Simulation summary

TiSi3C4 in P3m1
functional: GGA-PBEsol
mh* (harmonic average over directions): 0.724 m_e
VRH shear modulus G: 91.09 GPa
modulus of elasticity (Hill average): 237.9 GPa
elastic constant C11: 414.4 GPa
elastic constant C12: 111.5 GPa

Sn3STe3Se2 in #1
functional: rVV10
ΔHf: -0.21 eV atom⁻¹

ordered CdS0.2Se0.8 in #139
functional: r2SCAN meta-GGA
atomic volume: 22.5 Å³/atom

TaMo8 in #139, external pressure of 3 GPa
functional: r2SCAN meta-GGA
volumetric change: -1.094 %

Al2O3 in #160, +1.5% (0001) biaxial strain
functional: PET-MAD-S 1.6 (machine-learned potential)
orientation-averaged phonon thermal conductivity at 300 K: 13.63 W/(m·K)
lattice thermal conductivity perpendicular to the c axis at 300 K: 12.62 W/(m·K)
c-axis component of the lattice thermal conductivity tensor at 300 K: 15.67 W/(m·K)
direction-averaged lattice contribution to the thermal conductivity at 300 K with every element isotopically pure: 13.64 W/(m·K)
measured: unstrained Al2O3 (R-3c): thermal conductivity 37.7 W/(m K) (in the basal plane, 295 K, lock-in micro-thermography); unstrained Al2O3 (alumina): thermal conductivity 30 W/(m K) (ceramic, 298 K); unstrained Al2O3 (phase not stated): thermal conductivity 0.35 W/(cm K) (along c, 298 K)

MgVO3 in #63, uniaxially strained by -1% along [001]
functional: HSE06 hybrid DFT
maximum local spin moment: 0.783 μB
strain-induced change in total energy: 0.944 meV atom⁻¹
uniaxial stress (tension positive): -2.192 GPa

BaS3 in #113
functional: r2SCAN meta-GGA
remark: without LO-TO splitting
highest Γ-point phonon frequency: 468 cm-1

Nb2Ni4Al3Ge3 in #139, external pressure of 5 GPa
functional: optB88-vdW
DOS within ~0.4 eV of EF: 0.351 states/eV per atom

Ba2Sr2Cu in #123
functional: AM05
DOS within ~0.2 eV of EF: 0.951 states/eV per atom

RbGeSbBr6 in #149, ε = +2% along [0001], all other strain components zero
functional: r2SCAN meta-GGA
calculated minimum direct band gap: 2.989 eV

Mg2V2O7 in #12
functional: r2SCAN meta-GGA
minimum first-shell distance around Mg: 2.053 Å
maximum first-shell Mg–neighbour separation r_max: 2.188 Å

Heusler ZrPd2Al in #225, +2% (001) biaxial strain
functional: PBEsol+SOC
DOS within ~0.2 eV of EF: 0.691 states/eV per atom
mean carrier speed at the Fermi energy: 3.832 10⁵ m/s

ordered Al0.5Ga0.5Sb0.25As0.75 in #25, +0.75% (001) biaxial strain
functional: GGA-PBEsol
calculated electronic band gap: 0.47 eV

ordered Ga2Se0.5S0.5Te2 in #1
functional: WC
remark: doubtful: it includes the strain energy of another functional's geometry
ΔHf: -0.37 eV atom⁻¹

BaCaBiF in #129
functional: GGA-PBEsol
remark: doubtful
average electronic part of the relative permittivity: 7.412
polarization-averaged long-wavelength refractive index: 2.723

InO in I4/mmm
functional: PET-OMat-S (machine-learned potential)
atomic volume: 19.0 Å³/atom

Mg2CdZnS4 in R3m
functional: SG4
atomic volume: 17.5 Å³/atom

LuHAt2 in P63/mmc
functional: PET-MAD-S 1.6+D3(BJ) (machine-learned potential)
VRH shear modulus G: 20.39 GPa
modulus of elasticity (Hill average): 50.93 GPa
elastic constant C11: 97.37 GPa
elastic constant C12: 28.38 GPa
elastic constant C13: 8.98 GPa
elastic constant C33: 45.39 GPa

Ta5Mo in #12
functional: HSE06 hybrid DFT
bulk modulus B: 213 GPa

GaAl3AsP2Sb in Cm
functional: PET-OMat-S (machine-learned potential)
atomic volume: 23.7 Å³/atom

Mg2Si2Bi3Sb in #5
functional: HSE06 hybrid DFT
ΔHf: 0.05 eV atom⁻¹

Ca3Ag2Ga in #123
functional: MACE-MPA-0 (machine-learned potential)
remark: without LO-TO splitting
highest Γ-point phonon frequency: 159 cm-1

TeOF2 in #29
functional: rVV10
ΔHf: -1.75 eV atom⁻¹

Sr2CdAs2 in #36
functional: SG4
atomic volume: 28.0 Å³/atom
measured: volume 28.52 Å³/atom (150 K, diffraction)